Computed values

| formula | space group | case | method | remark | result | measured |
|---|---|---|---|---|---|---|
| MgMn2Ni4Al | P4/mmm | - | DFT-r2SCAN | - | formation energy -0.4 eV/atom | - |
| imiterite (Ag2HgS2) | - | - | DFT-r2SCAN | - | volume 21 Å³/atom | volume = 20.34 Å³/atom (diffraction) |
| Mg4CdTe5 | I-4 | - | HSEsol | - | computed least direct gap 2.89 eV; density 4.24 g/cm³; energy above competing phases 2 meV/atom | - |
| Ca3CuOsO6 | R-3c | - | DFT-r2SCAN | - | formation energy -2.2 eV/atom | - |
| SrH2 | P63/mmc | - | AFQMC on cohesion (against r2SCAN) | - | correction by AFQMC to the cohesive energy -0.06 eV per atom | - |
| Ru2Se3S | P2_1 | - | r2SCAN+rVV10 | - | density 7.73 g/cm³; energy above competing phases 22 meV/atom; cohesive energy 4.67 eV/atom | - |
| PrFe2Si2 | I4/mmm | compare: elements | DFT (LDA) | 4f levels left out | volume in LDA 15.08 Å³ per atom; formation energy in LDA -0.662 eV per atom | volume = 16.21 Å³/atom (diffraction) |
| AgCo3CrS5 | R3m | - | DFT-r2SCAN | - | density 4.55 g/cm³; energy above competing phases 50 meV/atom; cohesive energy 4.10 eV/atom | - |
| TlYbF3 | Pm-3m | - | DFT-HSE06 | - | formation energy -3.0 eV/atom | - |
| NaGd2F7 | P2_1 | - | DFT-PBE | - | volume 14 Å³/atom | - |
| TaV4P5 | P-6m2 | - | DFT-r2SCAN | - | computed band gap 0.0 eV | - |
| TbS2 | Cc | - | DFT-r2SCAN | - | density 6.07 g/cm³ | - |